With r²SCAN0, we obtain for Li₂In₂SiS₆ [Cc, monoclinic] a cell volume per atom of 22.1 A^3/atom. When it is measured, the volume is 21.87 Å³/atom (296 K, diffraction).

Calculations on NaSb [P2₁/c, monoclinic] (on the r2SCAN+rVV10 structure) with DD-RSH-CAM with spin-orbit coupling yield a calculated smallest valence-to-conduction band separation at the same k-point of 1.15 eV. In experiments on NaSb (P21/c), the band gap is 0.82 eV.

With rVV10, we obtain for zircon-type YAsO₄ [I4₁/amd, tetragonal] a cell volume per atom of 13.5 A^3/atom. Experimentally, YAsO4 (I41/amd) has a volume of 12.40 Å³/atom (diffraction).

With DFT (r2SCAN), we obtain for corundum-type Ti₂O₃ [R3̄c, rhombohedral] an E_form of -3.16 eV atom⁻¹. When Ti2O3 (R-3c) is measured, the formation enthalpy is -1520.9 kJ/mol (β, 298 K).

With revPBE, we obtain for Ag₂MoI₄O₁₄ [C2/c, monoclinic] an E_form of -0.43 eV atom⁻¹.

Calculations on KV₂O₄(IO₃)₃ [Ima2, orthorhombic] with B3LYP yield an E_form of -1.18 eV atom⁻¹.

Calculations on Bi₃O₄Cl [C2/c, monoclinic] with r²SCAN0 yield a calculated smallest valence-to-conduction band separation at the same k-point of 4.80 eV.

Calculations on TiRh3 [Pm-3m] with HSEsol yield a cell volume per atom of 13.4 A^3/atom. Experimentally, TiRh3 (Pm-3m) has a volume of 13.96 Å³/atom (diffraction).

Calculations on MgTa₂O₆ [P4₂/mnm, tetragonal] with DFT-LDA yield a cell volume per atom of 11.1 A^3/atom. In experiments on it, the volume is 11.38 Å³/atom (diffraction).

Calculations on LaCuOTe [P4/nmm, tetragonal] with PBE0 yield a calculated smallest valence-to-conduction band separation at the same k-point of 2.95 eV. When it is measured, the band gap is 2.31 eV (298 K, bulk sample).

Calculations on HoB2 [P6/mmm] with PBE0 yield an E_form of -0.65 eV atom⁻¹.

With DFT (PBEsol), we obtain for CsSc(SeO₃)₂ [Pnma, orthorhombic] a cell volume per atom of 17.2 A^3/atom. When CsSc(SeO3)2 (Pnma) is measured, the volume is 17.12 Å³/atom (298 K, diffraction).

Calculations on SrBi₂Nb₂O₉ [Cmc2₁, orthorhombic] with r²SCAN0 (remark: the highest of several in any direction) yield a zone-center LO phonon frequency of 929 cm^-1.

With r²SCANh, we obtain for rock-salt BaSe (on the r2SCAN+rVV10 structure) a calculated band gap of 2.89 eV. Measurements on it find a band gap of 3.7 eV.

Calculations on Cs₂AgSbCl₆ double perovskite [Fm3̄m, cubic] with vdW-DF3-opt2 yield a cell volume per atom of 30.0 A^3/atom. Measurements on it find a volume of 30.32 Å³/atom (213 K, diffraction).

With RPBE, we obtain for xenotime ErPO₄ (remark: the highest polar mode's) a ν_TO(Γ) of 996 cm^-1.

Calculations on pyrite-type PtSb₂ with revPBE+D3 yield an E_form of -0.49 eV atom⁻¹. Experiment gives PtSb2 (Pa-3) a formation enthalpy of -159.6 kJ/mol (powder, high-temperature direct synthesis calorimetry).

With r²SCAN+D4, we obtain for Hg₃AsS₄Cl [P6₃mc, hexagonal] an E_form of -0.34 eV atom⁻¹.

With PBE+D3, we obtain for MoSi2-type OsAl₂ a cell volume per atom of 13.7 A^3/atom.

Calculations on HoPt₃ [Pm3̄m, cubic] with r²SCAN+D4 yield an a-axis length of 4.064 Å. Experimentally, it has a = 4.058 Å (diffraction).

Calculations on HfMo₂ [Fd3̄m, cubic] with rVV10 yield an E_form of -0.14 eV atom⁻¹. Experiment gives it a formation enthalpy of -19.2 kJ/mol, or -0.06633 eV/atom (powder, high-temperature direct synthesis calorimetry).

With DFT-LDA, we obtain for NaIn(TeO₃)₂ [Pbca, orthorhombic] an E_form of -1.57 eV atom⁻¹.

Calculations on layered LiVO₂ with RPBE yield a longitudinal sound speed c_l of 7.23 km/s, a v_T of 4.18 km/s and a Debye characteristic temperature of 652 K.

With PET-OMat, Reuss's bound at 300 K, on a structure that the potential relaxed and DFT didn't, we obtain for zinc-blende InP [F-43m] a bulk modulus of 57 GPa. Measurements on InP (F-43m) find a bulk modulus of 71.1 GPa (zincblende, single crystal, 300 K, from measured elastic constants, ultrasonic wave velocities).

Calculations on LuIr2 [Fd-3m] with DFT (r2SCAN) yield an energy required to separate the solid into free neutral atoms of 7.03 eV atom⁻¹.

With DFT (r2SCAN), we obtain for Zn3As2 [P42/nmc] an a-axis length of 8.316 Å and a unit-cell parameter c of 11.736 Å. As measured, Zn3As2 (P42/nmc) has a = 8.32, c = 11.76 Å (Zn3P2 type).

With B3LYP, we obtain for CsDyCdSe3 [Cmcm] a cell volume per atom of 34.4 A^3/atom. Measurements on it find a volume of 31.00 Å³/atom (153 K, diffraction).

Calculations on covellite CuS [P6₃/mmc, hexagonal] with hybrid DFT (HSE06) (remark: without LO-TO splitting) yield a top zone-centre optical mode of 511 cm^-1. Experiment gives CuS (P63/mmc) a highest zone-centre phonon of 475 cm⁻¹ (film, Raman spectroscopy).

Calculations on Si with HSEsol yield a maximum phonon frequency at Γ with the non-analytical term correction of 532 cm^-1. Measurements on it find a zone-centre LO phonon of 520 cm⁻¹ (single crystal, wafer substrate, Raman).

Calculations on rock-salt ThN [Fm-3m] with vdW-DF-cx yield an a-axis length of 5.138 Å. In experiments on it, a = 5.159 Å (NaCl type, 298 K, melted, up to 1.2% oxygen impurity, Debye-Scherrer X-ray diffraction).

Calculations on VMoO₅ [P4/n, tetragonal] with HSEsol yield a spin magnetic moment of V of 0.65 μB. As measured, it has an ordered moment of 0.41 μB (for V, 2 K, neutron powder diffraction).

Calculations on rock-salt CsF (on the r2SCAN structure) with B3LYP yield a calculated smallest valence-to-conduction band separation at the same k-point of 7.89 eV.